First-principles data

According to PBEsol, a TaMoN2(10-10) slab [#164] (thickness t = 5.0 Å) has a surface formation energy of 2.18 J m⁻².

According to rSCAN, Si-site Ni in ZrCuSiAs [#129] (25% Ni-doped) has an electronic density of states near the Fermi level (within about 0.4 eV) of 0.320 states/eV per atom.

According to PBE+D2, a (001) film of MgFe2O3 (about 13 Å thick, with Ni for the outermost Fe) (remark: doubtful) has a net magnetic moment μ of 0.40 μ_B/atom.

According to PBE, the (110) surface of VPtNi [Imm2] (10.8 Å film) has an average nearest-neighbor distance ⟨dNN⟩ of 2.532 Å, a film thickness t from the outermost nuclear positions of 8.637 Å and a smallest interatomic separation of 2.476 Å.

At the PBEsol level, a Mg3Cd(111) slab [#221] (thickness t = 10.2 Å) shows a surface formation energy of 0.62 J m⁻².

At the PBE level, a (110) film of AgSe (about 10 Å thick, with S for the outermost Se) shows an average nearest-neighbor distance ⟨dNN⟩ of 2.455 Å, a thickness between the outermost atoms of 8.297 Å and a distance from a substituent to the closest unsubstituted atom of the slab of 2.358 Å.

As measured, Bi2SeO5 (Aem2) has a = 11.425, b = 16.244, c = 5.487 Å (293 K, diffraction, on the paper's own axes). At the r²SCAN+D3(BJ) level, alpha-Bi2SeO5 shows an a of 11.36 Å, a unit cell dimension b of 16.27 Å and a unit cell dimension c of 5.480 Å.

According to PBE, a Ta2VN3(10-11) slab [#189] (thickness t = 4.8 Å) (remark: doubtful: it includes the strain energy of another functional's geometry) has a surface formation energy of 2.28 J m⁻².

At the PBE+D4 level, LiAgP2S6 [#5] shows a calculated largest eigenvalue gap in the neighborhood of the Fermi level of 1.237 eV and a calculated gap between the highest occupied and lowest unoccupied levels of 1.237 eV.

According to PBE, a neutral Pd vacancy in MoSi2-type HfPd2 (27-atom simulation cell, +2.4% equibiaxial strain parallel to (001)) has a mean outward NN displacement Δr around the defect of -0.009 Å and a max. displacement of host atoms of 0.140 Å.

At the r²SCAN+D3(BJ) level, a 2D form of WS3 [#130] (2-layer slab) shows a calculated E_gap of 1.22 eV.

According to r2SCAN, ZnScAlO4 [#74] has a V/N of 10.6 Å³/atom.

According to PBEsol, MgZn2O3 [#146] has a heat of formation of -1.86 eV/atom.

At the LDA level, a sheet of MnP2SnS6 [C2] (2 layers) shows an ionization energy of 5.59 eV.

Experiment gives Bi (R-3m) a = 4.55, c = 11.85 Å (R-3m) and a density of 9790 kg/m³ (α, 293 K). At the r2SCAN level, rhombohedral Bi shows an a of 4.534 Å, a unit cell dimension c of 12.37 Å, a density ρ of 9.454 g/cm^3, an average nearest-neighbor distance ⟨dNN⟩ of 3.073 Å and a smallest interatomic separation of 3.073 Å.

At the SevenNet-0 (machine-learned potential) level, a Ti2Mo2CN(100) slab [#44] (thickness t = 8.4 Å) shows a surface formation energy of 1.85 J m⁻².

According to PBEsol, Hf-site Na in HfZrCN [#156] (1 out of 9) has an electronic density of states near the Fermi level (within about 0.4 eV) of 0.314 states/eV per atom.

According to AM05, a K2SnTe3(001) slab [#64] (thickness t = 13.3 Å) has an ionization energy of 5.03 eV.

At the PBE+D3(BJ) level, NbOBrI [#5] shows an a of 15.07 Å, a unit cell dimension b of 3.885 Å, a unit cell dimension c of 7.190 Å, a density ρ of 5.227 g/cm^3, an average nearest-neighbor distance ⟨dNN⟩ of 2.286 Å and a lattice angle β of the conventional cell of 107.6 degrees.

When RuAl (Pm-3m) is measured, the volume is 13.39 Å³/atom (diffraction). According to PBEsol, B2 RuAl [#221] has a V/N of 13.2 Å³/atom.

According to HSE03, an antifluorite Na2S(111) slab (thickness t = 15.1 Å) has a calculated E_gap of 3.14 eV.

According to LDA, a 2D form of Hf2ZrTiN4Br4 [#42] (2-layer slab) has a calculated E_gap of 1.08 eV.

Measurements on bulk CdPSe3 (rhombohedral, R-3) find a band gap of 2.28 eV. According to LDA, a 2D form of CdPSe3 [#148] (2-layer slab) has a calculated E_gap of 1.07 eV.

At the PBEsol level, NbReSi4 [#12] shows an electronic density of states near the Fermi level (within about 0.2 eV) of 0.193 states/eV per atom.